{"compound": "D019 MoRh3", "space_group": "P63/mmc", "method": "DFT (r2SCAN)", "bulk modulus [GPa]": 297}
{"compound": "NbMnCo3Si(01-12)", "space_group": "R3m", "method": "DFT (r2SCAN)", "surface energy per unit area [J/m2]": 2.44}
{"compound": "Ba5La3Sb6", "space_group": "P1", "method": "r2SCAN+rVV10", "density [g cm⁻³]": 5.83, "decomposition energy (negative if stable) [meV atom⁻¹]": 23, "cohesive energy E_c [eV/atom]": 4.26, "DOS at E_F [per eV per atom]": 0.54}
{"compound": "Ga2AlGe3As3O18", "space_group": "P312", "method": "G0W0 with spin-orbit coupling", "calculated band gap E_g [eV]": 4.89}
{"compound": "Sc3Zr7W2N12", "space_group": "C2/m", "method": "DFT (r2SCAN)", "formation enthalpy [eV/atom]": -1.71}
{"compound": "Bi2S3", "space_group": "R-3m", "method": "r2SCANh", "calculated band gap E_g [eV]": 1.67, "experiment": "Bi2S3 (Pnma): optical gap 1.26 eV (at room temperature, by diffuse reflectance, on a powder)"}
{"compound": "CaEr4Sb4Te", "space_group": "I4/mmm", "method": "DFT (r2SCAN)", "formation enthalpy [eV/atom]": -1.43}
{"compound": "Zn16TcP7N24", "space_group": "Pm", "method": "r2SCANh", "formation enthalpy [eV/atom]": -0.50}
{"compound": "Na2Se", "space_group": "P63/mmc", "system": "(11-22) surface, against: water", "method": "DD-RSH-CAM, as a correction to r2SCAN+rVV10", "DD-RSH-CAM ionization potential [eV]": 5.84, "electron affinity (EA) from the DD-RSH-CAM hybrid functional [eV]": 1.94}
{"compound": "Th2Cr2C3(111)", "space_group": "C2/m", "system": "spin polarization neglected", "method": "DFT-PBEsol", "surface energy per unit area [J/m2]": 2.03}
{"compound": "Zn2Si3O8", "space_group": "P4332", "method": "DFT (r2SCAN)", "bulk modulus [GPa]": 198}
{"compound": "LaTa4O12", "space_group": "Im-3m", "method": "DFT (r2SCAN)", "remark": "with most of the surface rearranged", "elongation of the Wulff shape": 1, "flatness of the equilibrium crystal shape": 1, "surface energy weighted by Wulff facet area fractions [J/m2]": 1.02, "formation energy of a 5 nm nanoparticle [eV/atom]": -2.955, "particle sphericity from the Wulff construction": 0.92}
{"compound": "Fe2O3(110)", "space_group": "Pbcn", "method": "DFT (r2SCAN)", "surface energy per unit area [J/m2]": 0.76, "experiment": "Fe2O3 (R-3c): mean surface energy 1.35 J/m² (300 K)"}
{"compound": "W2SeS3", "space_group": "P63/mmc", "method": "r2SCAN+rVV10", "formation enthalpy [eV/atom]": -0.84}
{"compound": "RaHf8C2N8", "space_group": "P2/m", "method": "DFT (r2SCAN)", "magnetic moment per atom [μB per atom]": 0.00}
{"compound": "ZnAl4SiAs6", "space_group": "I-42d", "method": "HSEsol", "formation enthalpy [eV/atom]": -0.49}
{"compound": "Mg12AsTe10Br", "space_group": "P-42m", "method": "r2SCAN+rVV10", "average volume per atom [A^3/atom]": 32.5}
{"compound": "Cr2B9P13", "space_group": "P3m1", "method": "DFT (r2SCAN)", "density [g cm⁻³]": 3.39, "decomposition energy (negative if stable) [meV atom⁻¹]": 45, "cohesive energy E_c [eV/atom]": 4.87}
{"compound": "Mo2P(100)", "space_group": "Pnnm", "method": "DFT (r2SCAN)", "surface energy per unit area [J/m2]": 2.09}
{"compound": "PaV2Si2C(001)", "space_group": "P4/mmm", "method": "DFT-PBEsol", "surface energy per unit area [J/m2]": 2.28}
{"compound": "MgMo3F20", "space_group": "P-1", "method": "r2SCAN+U+rVV10", "formation enthalpy [eV/atom]": -2.67}
{"compound": "NaBi2", "space_group": "Immm", "method": "DFT-PBEsol", "formation enthalpy [eV/atom]": -0.11}
{"compound": "Ag2SnCl6", "space_group": "R-3", "method": "r2SCAN+rVV10", "formation enthalpy [eV/atom]": -0.99}
{"compound": "CoPt8", "space_group": "Immm", "method": "DFT (r2SCAN)", "average volume per atom [A^3/atom]": 15.0}